Calculations on SrRu2SiP [I4mm, #107] with PET-MAD-S 1.6 (machine-learned potential) yield a bulk modulus B of 70 GPa.

With SevenNet-0 (machine-learned potential), we obtain for Mg4Cd6SeS3Te6 [C2, #5] a bulk modulus B of 40 GPa.

Calculations on a sheet of HfTiTe4 [P2/m] (3 layers) with HSE06+D3(BJ) yield a work function of 4.8 eV.

Calculations on the neutral Pb_i defect in Pb3Sn2S4Se [Imm2, #44] (30-atom cell, chemical potentials of the pure elements) with AM05 (remark: doubtful: it includes the strain energy of another functional's geometry) yield a formation energy E_f of 2.2 eV.

Calculations on the (1 0 0) face of SrO2 [Cmcm, #63] (5.2 Å thick film) with r2SCAN+D3(BJ) yield a specific surface energy of 0.5 J m-2.

With r2SCAN meta-GGA, we obtain for Cu substituting for Zn (site 2 of 2) in HgZn2Te3 [Cc] (1 in 12) a ΔE_sub of 1.3 eV.

Calculations on the (1 1 0) face of YZn2Ge2 [Cmcm, #63] (7.8 Å thick film) with HSEsol (remark: doubtful: it includes the strain energy of another functional's geometry) yield a specific surface energy of 1.3 J m-2.

With MACE-MPA-0+D3(BJ) (machine-learned potential), we obtain for Li2TeS3 [P2_1/c, #14] a V/N of 19 Å3/atom.

Calculations on BaMnGa2Ge [P2/m] with DFT-LDA yield a mean density of states in a window of roughly ±0.4 eV centred on EF of 0.397 states/eV per atom.

Calculations on a neutral La-on-Ba antisite in Ba2LaFe3O9 [P-3m1] (45-atom cell, from the pure elements) with rMS-RPBEl (remark: doubtful: it includes the strain energy of another functional's geometry) yield a formation energy E_f of -2.6 eV.

Calculations on the (11-20) face of MgSnCoF6 [P312, #149] (10.6 Å thick film) with r2SCAN+rVV10 yield a net magnetic moment μ of 0.3 μ_B/atom.

With r2SCAN+D3(BJ), we obtain for the S_N defect in Zr2InN [P6_3/mmc, #194] (1/8 substitution) a ΔE_sub of 1.3 eV.

Calculations on Ag2HgSnSe4 [Pmn2_1, #31] with r2SCAN meta-GGA yield a lattice constant a of 8.476 angstrom, a lattice parameter b of 7.497 angstrom, a lattice parameter c of 7.102 angstrom, a D_calc of 6.262 g cm⁻³, a mean nearest-neighbour distance of 2.589 angstrom and an average nearest-neighbor distance around Se (CN = 4) of 2.641 angstrom. Experimentally, it has a = 8.461, b = 7.34, c = 6.99 Å (diffraction, on the paper's own axes) and a density of 6.523 g/cm³ (orthorhombic, calculated from X-ray cell).

With HSE06 hybrid DFT, we obtain for the Re_W defect in VWRhPt [Pmmm, #47] (1/8 substitution) a mean density of states in a window of roughly ±0.4 eV centred on EF of 0.405 states/eV per atom.

With DFT (PBEsol), we obtain for Ba8Sn3GeP8 [P1, #1] a mixing energy relative to Ba2GeP2 and Ba2SnP2 in the P21/c structure of 4.422 meV atom⁻¹.

With BEEF-vdW, we obtain for the (0 1 0) face of V5Mn6Ge [Cmmm, #65] (12.0 Å thick film) (remark: doubtful) a mean density of states in a window of roughly ±0.2 eV centred on EF of 0.882 states/eV per atom and a degree of spin polarisation around EF of -27.51 %.

With r2SCAN meta-GGA, we obtain for the (1 1 0) face of V4CrMn3 [P4/mmm, #123] (8.0 Å thick film) a specific surface energy of 3.4 J m-2.

Calculations on Mn3N [P-6m2, #187] with HSE06 hybrid DFT yield a theoretical band gap Eg of 0.0 eV.

With HSE06 hybrid DFT, we obtain for the neutral V_Pb defect (site 2 of 2) in Pb6S2SeTe3 [C2/m, #12] (36-atom cell, chemical potentials of the pure elements) (remark: doubtful: it includes the strain energy of another functional's geometry) a formation energy E_f of 2.6 eV.

With r2SCAN meta-GGA, we obtain for the (1 0 0) face of PbSn4S5 [I4, #79] (4.6 Å thick film) an ionization potential (IP) of 4.8 eV.

With PET-OMAD-S (machine-learned potential), we obtain for Hf6CuTe2 [P-62m, #189] a formation energy of -0.4 eV atom⁻¹.

Calculations on Ti3MoRu2 [P4/mmm, #123] with BEEF-vdW yield a mean density of states in a window of roughly ±0.2 eV centred on EF of 0.720 states/eV per atom.

With r2SCAN meta-GGA, we obtain for the (1 0 1) face of TaAl6 [I4/mmm, #139] (8.4 Å thick film) a specific surface energy of 1.5 J m-2.

With BEEF-vdW, we obtain for the neutral V_Ge defect in Y8PtGe3Te4 [R-3m, #166] (cell size N_atoms = 32) a mean density of states in a window of roughly ±0.4 eV centred on EF of 0.523 states/eV per atom.

With r2SCAN+D3(BJ)-ATM, we obtain for the Ge_Ga defect (site 2 of 6) in a sheet of Ga6Te5Se (1/18 substitution) a theoretical widest gap in the density of states around EF of 0.857 eV and a theoretical E_gap (HOMO-LUMO) of 0.000 eV.

With HSE06 hybrid DFT, we obtain for the (1 0 1) face of CaV2Ga4 [I4/mmm, #139] (4.0 Å thick film) a mean density of states in a window of roughly ±0.2 eV centred on EF of 0.619 states/eV per atom.

Calculations on the (0 1 0) face of Ca2PdCuAl4 [Amm2, #38] (4.2 Å thick film) with HSE06 hybrid DFT (remark: doubtful) yield a mean density of states in a window of roughly ±0.2 eV centred on EF of 0.433 states/eV per atom.

With r2SCAN meta-GGA, we obtain for the neutral Ni_Al defect (6-fold site) in NiAl2O4 [Imma, #74] (cell size N_atoms = 28) a mean outward relaxation of the nearest neighbours around the defect of 0.104 angstrom and a maximum host-atom displacement of 0.157 angstrom.

With DFT (PBEsol), we obtain for the (1 0 0) face of Ag4Zn5 [I4/mmm, #139] (4.1 Å thick film) a mean density of states in a window of roughly ±0.2 eV centred on EF of 0.497 states/eV per atom.

With DFT (PBEsol), we obtain for the (1 0 0) face of Co3Al2B2 [Cmmm, #65] (7.3 Å thick film) (remark: doubtful: the cell's symmetry or starting geometry may have kept it from a lower structure) a work function of 4.8 eV.

With r2SCAN+rVV10, we obtain for Ge substituting for Bi in NaBiTi2O6 [P4mm] (1 in 4) a cell spin magnetic moment of 1 Bohr magnetons and a largest atomic spin magnetic moment of 0.199 Bohr magnetons.

With r2SCAN+SOC, we obtain for W2B [I4/mcm, #140] a mean density of states in a window of roughly ±0.4 eV centred on EF of 0.491 states/eV per atom.